Ba2WO5 (Pnma, orthorhombic), uniaxial [100] strain of +3.6% | HLE17 | calculated smallest direct gap: 2.947 eV; vs observed: unstrained Ba2WO5 (Pnma): band gap 3.9 eV (powder, UV-vis diffuse reflectance)
Al4SiGe3P4 (Cm, monoclinic) | MACE-MPA-0+D3(BJ) (machine-learned potential) | volume: 21 Å³/atom
HfAu4Al3 (P4/mmm, tetragonal) | PBEsol | density: 13.02 g/cm³ | mean distance to the nearest neighbour: 2.766 Å | lattice constant a: 4.385 Å | lattice constant c: 6.944 Å | mean distance from the Au site to its 13 nearest neighbours: 2.927 Å
ThOsH6 (R-3m, rhombohedral) | r2SCAN | formation energy: -0.5 eV/atom
Sc2GeS (P63/mmc, hexagonal) | r2SCAN (remark: without LO-TO splitting) | highest zone-center phonon frequency: 313 cm-1
Cs2Na2Mg4As3P (I4mm), at 2 GPa | PBEsol (remark: without LO-TO splitting) | highest zone-center phonon frequency: 359 cm-1
Al4TeSe3At4 (P1, triclinic) | r²SCAN+D3(BJ) | mean distance from Te to its 3 nearest neighbours: 2.654 Å
TaO (R-3m, rhombohedral), under 4 GPa pressure | r2SCAN | change in volume: -1.413 %
GaAl2P3 (C2221, orthorhombic) | PBEsol | lowest optical phonon at the zone centre (negative if imaginary): 96.79 cm⁻¹ | mean lattice thermal conductivity at 300 K: 33.16 W/(m K) | mean lattice thermal conductivity at 300 K with a single isotope of each element: 33.77 W/(m K)
3R-TaSe2, under +3% shear between [1-100] and [11-20] | TM | calculated band gap: 0.0 eV; vs observed: unstrained TaSe2 (R3m): band gap 0 eV (a metal, no gap)
BaTiMnP2O (Pmmm), on the lattice of BaTiMnAs2O | BEEF-vdW | density of states within about 0.2 eV of the Fermi level: 0.470 states/eV per atom | spin polarisation near the Fermi level: 6.17 % | largest spin moment on one atom: 3.351 μB
MgTe (R3m) | PBEsol | lowest optical phonon at the zone centre (negative if imaginary): 29.18 cm⁻¹ | mean electronic relative permittivity: 5.603 | long-wavelength refractive index (mean over directions): 2.367 | birefringence (extraordinary less ordinary index): 0.013
TiTaCoAl5 (P4/mmm, tetragonal) | PET-OMat-S (machine-learned potential) (remark: not the ground state) | formation energy: -0.2 eV/atom
ZrV4W (F-43m, cubic) | PBEsol (remark: without LO-TO splitting) | highest zone-center phonon frequency: 353 cm-1
Nb6W (C2/m, monoclinic) | MACE-MPA-0 (machine-learned potential) | lowest optical phonon at the zone centre (negative if imaginary): 92.95 cm⁻¹
GeP (R3m, rhombohedral) | HSE06+D3(BJ) (remark: doubtful) | calculated smallest direct gap: 1.758 eV; vs observed: GeP (C2/m): band gap 0.9 eV
Ba2AgP (R-3m) | TASK | mean electron effective mass: 0.41 m_e
ScAgCd2 (Fm-3m) | LDA (remark: without LO-TO splitting) | highest zone-center phonon frequency: 222 cm-1
RbGaBr6 (P1, triclinic) | LDA | hole mass (harmonic mean over directions): 1.658 m_e
Ca3SSe2 (Immm) | PET-OMAD-S (machine-learned potential) | bulk modulus: 53 GPa
TaSi2 (Cmcm), on the lattice of HfSi2 | LDA | density of states within about 0.2 eV of the Fermi level: 0.444 states/eV per atom
CuNiGe4 (R-3m, rhombohedral) | AM05 | volume: 16 Å³/atom
ZrVRu2 (P4/mmm, tetragonal) | PBEsol+SOC | density of states within about 0.2 eV of the Fermi level: 1.182 states/eV per atom | largest spin moment on one atom: 0.664 μB | largest orbital moment on one atom, in size: 0.013 μB
Zr3TiS8 (R-3m) | r²SCAN+D3(BJ) | density: 3.570 g/cm³ | mean distance to the nearest neighbour: 2.492 Å | lattice constant a: 7.226 Å | lattice constant c: 17.84 Å | mean distance from the S site to its 3 nearest neighbours: 2.529 Å
Cs3TaS4 (I-43m, cubic), in the unit cell of Tl3TaS4 | r2SCAN | calculated band gap: 3.0 eV
BaSrBr2I2 (Imma, orthorhombic) | r2SCAN | mean distance from Sr to its 9 nearest neighbours: 3.486 Å
K3Ag3BiP (R3m, rhombohedral) | r2SCAN | static dielectric constant: 12
ZrTi2Se6 (P-3m1, trigonal), uniaxial [1-100] strain of -1.2% | r²SCAN+D3(BJ) | volume: 23 Å³/atom
cubic AlSb, under +0.75% shear between [110] and [001] | optB88-vdW | lowest optical phonon at the zone centre (negative if imaginary): 305.7 cm⁻¹
MgAl2SnO6 (R3, rhombohedral), under biaxial strain of +1% in the (0001) plane | PBE0-1/3 | calculated band gap: 6.6 eV
CaScPO (Pmma, orthorhombic) | HSE06 | volume: 20 Å³/atom
AgNi2AlO4 (I-42m) | r2SCAN | net magnetic moment: 0.5 μB/atom